crystal	symmetry	case	theory	remark	result	lab value
Ga2YN3	P2_1/m	-	DFT (PBE)	-	volume 13.5 Å3/atom	-
WHfO5	Pm	biaxial ε∥ = +3%, (100) plane	DFT (PBEsol)	-	longest W–neighbour distance in the first coordination sphere 2.014 Å; lattice strain Δd/d0 of the (100) planes -1.762 %	-
BiScS3	R3c	at 0.5 GPa	DFT (PBEsol)	-	volume 23.1 Å3/atom	-
WSSe	P-3m1	ε_biax = +2% in the (0001) plane, all other strains zero	GFN1-xTB (tight binding)	-	harmonic average of the effective mass of holes over crystal directions 0.715 m0; energy relative to the unstrained structure 9.604 meV/atom; mean biaxial stress (tension positive) 4.132 GPa	-
GaTe	-	2D form	DFT (PBEsol)	-	average in-plane Young's modulus of the sheet 58.89 N/m	-
SnCsI2Br	Imma	atomic ordering with C2/m symmetry	DFT (PBEsol)	-	energy relative to the P4/mmm ordering 2.352 meV/atom	-
Mg2GeO4	Fd-3m	-1% biaxial strain in the (110) plane	DFT (LDA)	-	energy relative to the unstrained structure 2.179 meV/atom; mean biaxial stress (tension positive) -3.564 GPa	-
ZnGePAs	I2_12_12_1	under uniaxial strain of +2% in the [010] direction	SevenNet-l3i5 (machine-learned potential)	-	volume 22.0 Å3/atom	-
Pb3STe2	I4/mmm	-	DFT (PBE)	-	volume 32.6 Å3/atom	-
K2CuSbCl6	Fm-3m	-	DFT (r2SCAN)	-	calculated bandgap 0.84 eV	-
GaSe	P-6m2	-	PBE+D3(BJ)	-	ρ_calc 5.050 g/cc; mean distance to the closest neighbouring atom 2.459 Å; cell length a 3.773 Å; c lattice constant 15.87 Å; shortest interatomic distance involving Ga 2.443 Å	a = 3.749, c = 15.907 Å (epsilon-GaSe, hexagonal layered, powder X-ray diffraction); GaSe (phase not stated): density = 5.03 g/cm³ (298 K)
Zn2SnSiO6	R3	+1% biaxial strain in the (11-20) plane	DFT (PBEsol)	-	energy relative to the unstrained structure 1.973 meV/atom; mean biaxial stress (tension positive) 3.450 GPa	-
GeSc2Te4	I-4m2	-	DFT (PBEsol)	-	volume 27.8 Å3/atom	-
ordered Mg0.8Zn0.2O	R-3m	under uniaxial strain of -1.5% in the [0001] direction	DFT (PBEsol)	-	calculated min. direct gap 3.482 eV	-
cubic perovskite TaKO3	-	biaxial ε∥ = -2%, (001) plane	SevenNet-l3i5 (machine-learned potential)	-	volume 12.7 Å3/atom	unstrained TaKO3 (Pm-3m): volume = 12.69 Å³/atom (298 K, diffraction)
ordered Zr0.75Hf0.25O2	P-4m2	-	GW (G0W0 from PBE)	-	calculated min. direct gap 5.716 eV	-
PtNiSi2	Pmn21	-	AM05	-	electronic density of states near the Fermi level (within about 0.2 eV) 0.263 states/eV per atom	-
VTaK2O6	Amm2	biaxial ε∥ = -0.75%, (001) plane	DFT (PBEsol)	-	energy relative to the unstrained structure 1.380 meV/atom; mean biaxial stress (tension positive) -2.435 GPa	-
ScLaO3	P3m1	-	GW (G0W0 from PBE)	-	calculated bandgap 5.35 eV	ScLaO3 (Pnma): band gap = 6.0 eV (onset of optical conductivity)
ordered Mg0.5Zn0.5O	Cm	under uniaxial strain of -3% in the [100] direction	PBE0	-	calculated min. direct gap 4.338 eV	Mg0.5Zn0.5O (alloy, P63mc): band gap = 4.5 eV (film)
Sn2TiS2Se4	P3m1	under uniaxial strain of -1% in the [11-20] direction	HSEsol	doubtful: the step to a band edge, which was taken from another method's bands, may not hold here	calculated bandgap 0.39 eV	-
h-BN	P63/mmc	+1% biaxial strain in the (0001) plane	non-SCC DFTB+LJ (tight binding)	doubtful	harmonic average of the effective mass of holes over crystal directions 0.991 m0	-
ZnSiN2	P-6m2	-	PET-OMAD-S (machine-learned potential)	without LO-TO splitting	maximum zone-center phonon frequency (no LO-TO splitting) 642 cm⁻¹	-
Na5In3O4	I4/mmm	-	DFT (PBEsol)	-	volume 16.9 Å3/atom	-